Calculations on AlGe (Pnnm) with DFT-r2SCAN yield a magnetic moment of 0.00 μB/atom.
Calculations on SrLa₃Te₄ (Cmmm) with Meep, on r2SCAN yield a contrast of the mask's dense lines of 95.4 % and a mask's difference in best focus between two pitches of 6.8 nm.
Calculations on α-Al2O3 (R-3c) (wavelength: 193, thickness: 2000, diameter: 80, bias: 5, gap: HSE06, bands: semilocal, hole mobility: 3) with a photodiode's simulation (drift-diffusion from r2SCAN and HSE06, with an input set by hand) (remark: with an input set by hand) yield a quantum efficiency at 193 nm of 0.00 % and a bandwidth-efficiency product of 0.00 GHz.
With Meep, on r2SCAN with the gap of HSE06, we obtain for K₆CoSe₄ (P6₃mc) a wire-grid extinction ratio at 193 nm of 23.9 dB and a wire-grid transmittance at 193 nm of 32 %.
Calculations on Cu₂HgSnTe₃Se (Cm) with HSEsol yield a computed band gap of 0.35 eV.
Calculations on La2CoGaO6 (R-3) with DFT-r2SCAN yield a volume of 11.4 Å³/atom.
With DFT-r2SCAN, we obtain for Tm₂MgGe₂ (P4/mbm) a formation energy of -0.85 eV/atom.
With DFT-r2SCAN, we obtain for half-Heusler MgAuSn (F-43m) a volume of 22.2 Å³/atom. Measurements on it find a volume of 21.95 Å³/atom (diffraction).
Calculations on AgHg₂GaSe₄ (I4̄2m) with DFT-r2SCAN yield a density of 6.84 g/cm³, an energy above competing phases of 5 meV/atom and a cohesive energy of 2.49 eV/atom.
Calculations on double perovskite Cs₂NaMoCl₆ with DFT-HSE06 yield a computed least direct gap of 3.62 eV, a density of 3.40 g/cm³ and an energy above competing phases of -13 meV/atom.
Calculations on AgPt₂Se₃ (P3̄m1) with DFT-HSE06 yield a formation energy of -0.43 eV/atom.
Calculations on TaNbCu₂Al₂ (Amm2) with DFT-r2SCAN yield a formation energy of -0.31 eV/atom.
With DFT-HSE06, we obtain for LaZnPO (P4/nmm) a computed band gap of 1.44 eV. Experimentally, LaZnPO (P4/nmm) has a band gap of 1.5 eV (approximate).
With DFT-r2SCAN, we obtain for CuMg3O4 (I4/mmm) a shear modulus of 108 GPa and a Young's modulus of 269 GPa.
With DFT-r2SCAN, we obtain for ZrTiPd (Amm2) a bulk modulus of 133 GPa.
With DFT-PBEsol, we obtain for Mn₂Co₃Si (P3̄m1) a phonon-limited resistivity at 300 K along the best direction of 10.03 μΩ cm, a mean spin polarisation of a current that phonons alone scatter of 100 %, a size of the mean spin polarisation of a current that phonons alone scatter of 100 % and a largest spin polarisation along any direction of a current that phonons alone scatter of 100 %.
With Boltzmann equation in r2SCAN, we obtain for Sc₂In₄O₉ (P3̄c1) a share of the lattice thermal conductivity that is tunnelling between modes at 300 K by the Boltzmann equation in r2SCAN of 5.00 %, a ratio of the best direction's lattice thermal conductivity to the worst's at 300 K by the Boltzmann equation in r2SCAN of 1.00, a lattice thermal conductivity in its worst direction at 300 K by the Boltzmann equation in r2SCAN of 10.38 W/(m K), a mean width of the phonons, as a share of their frequency, at 300 K by the Boltzmann equation in r2SCAN of 1.79 % and a mean lattice thermal conductivity in r2SCAN at 300 K of 10.4 W/(m K).
With r2SCAN+U, we obtain for PbCr₂TeO₈ (Cmmm) a formation energy of -1.64 eV/atom.
With DFT-r2SCAN, we obtain for Hf₆C₅ (C2/m) a phonon-limited resistivity at 300 K along the best direction in r2SCAN of 14.78 μΩ cm.
With r2SCAN+U, we obtain for Mg4VO5 (I4/m) a free path beyond which half of the heat is carried at 300 K by the Boltzmann equation in r2SCAN+U of 71.1 nm and a share of the heat-carrying phonons' scattering that is by four-phonon collisions at 300 K by the Boltzmann equation in r2SCAN+U of 6.2 %.
Calculations on a MoGeSi(103) slab (I4mm) with DFT-r2SCAN yield a surface energy of 2.03 J/m2.
Calculations on AgMg₂InS₄ (Pmn2₁) (temperature: 300) with DFT-HSE06 yield a lattice thermal conductivity in its best direction at 300 K by the Boltzmann equation in HSE06 of 3.44 W/(m K), a mean lattice thermal conductivity with one isotope of each element at 300 K by the Boltzmann equation in HSE06 of 2.91 W/(m K), a share of the heat-carrying phonons' scattering that is by four-phonon collisions at 300 K by the Boltzmann equation in HSE06 of 19.2 %, a free path beyond which half of the heat is carried at 300 K by the Boltzmann equation in HSE06 of 115.6 nm, a lattice thermal conductivity along a at 300 K by the Boltzmann equation in HSE06 of 3.44 W/(m K) and a lattice thermal conductivity along b at 300 K by the Boltzmann equation in HSE06 of 2.36 W/(m K).
With DFT-r2SCAN, we obtain for a Gd₃Pt(031) slab (Pnma) a work function of 3.41 eV.
Calculations on ThCu₆Al₆ (Immm) with r2SCAN, for the best-conducting or the mean polarisation yield an energy of the lowest plasmon for the best-conducting or the mean polarisation of 15.79 eV.
With Boltzmann equation in r2SCAN, with K's mass set to 4, we obtain for KSi₃As₃ (Pbam) (temperature: 300, grain: 50, mass of: K, mass: 4.0) a share of the lattice thermal conductivity that is tunnelling between modes at 300 K by the Boltzmann equation in r2SCAN, with one element's mass changed of 1.72 %, a share of the heat-carrying phonons' scattering that is by four-phonon collisions at 300 K by the Boltzmann equation in r2SCAN, with one element's mass changed of 7.5 %, a free path beyond which half of the heat is carried at 300 K by the Boltzmann equation in r2SCAN, with one element's mass changed of 50.2 nm, a lattice thermal conductivity along a at 300 K by the Boltzmann equation in r2SCAN, with one element's mass changed of 3.38 W/(m K), a lattice thermal conductivity along b at 300 K by the Boltzmann equation in r2SCAN, with one element's mass changed of 0.98 W/(m K) and a lattice thermal conductivity along c at 300 K by the Boltzmann equation in r2SCAN, with one element's mass changed of 16.83 W/(m K).
Calculations on ZnBeSi₂N₄ (I4̄) with r2SCAN with the gap of HSE06, with independent particles yield a film's extinction coefficient k at 193 nm of 0.25 and a film's refractive index n at 193 nm of 2.66.
Calculations on PbSiO3 (P2/c) with r2SCAN0 yield a computed least direct gap of 5.20 eV, a density of 6.35 g/cm³ and an energy above competing phases of -20 meV/atom. As measured, PbSiO3 (P2/c) has a density of 6.49 g/cm³ (alamosite, monoclinic).
With Boltzmann equation in r2SCAN, with Ba's mass set to 87.6, we obtain for BaCa₅O₆ (C2/m) (temperature: 300, mass of: Ba, mass: 87.6) a mean lattice thermal conductivity at 300 K by the Boltzmann equation in r2SCAN, with one element's mass changed of 3.21 W/(m K), a lattice thermal conductivity in its best direction at 300 K by the Boltzmann equation in r2SCAN, with one element's mass changed of 3.69 W/(m K), a lattice thermal conductivity in its worst direction at 300 K by the Boltzmann equation in r2SCAN, with one element's mass changed of 2.65 W/(m K), a ratio of the best direction's lattice thermal conductivity to the worst's at 300 K by the Boltzmann equation in r2SCAN, with one element's mass changed of 1.39, a mean lattice thermal conductivity with one isotope of each element at 300 K by the Boltzmann equation in r2SCAN, with one element's mass changed of 3.22 W/(m K) and a mean width of the phonons, as a share of their frequency, at 300 K by the Boltzmann equation in r2SCAN, with one element's mass changed of 3.44 %.
With DFT-r2SCAN, we obtain for Ba₄Zn₃Ga (Pmm2) a magnetic moment of 0.00 μB/atom.
Calculations on GeSiO₃ (R3̄) with strained cells' levels (r2SCAN, without spin-orbit coupling) yield a holes' deformation potential of 2.7 eV.
Calculations on a C16 Zr₂Ni(310) slab (I4/mcm) (no spin) with DFT-r2SCAN yield a surface energy of 1.90 J/m2.
Calculations on Y₄PdCd (F4̄3m) with DFT-r2SCAN yield a volume of 27.0 Å³/atom.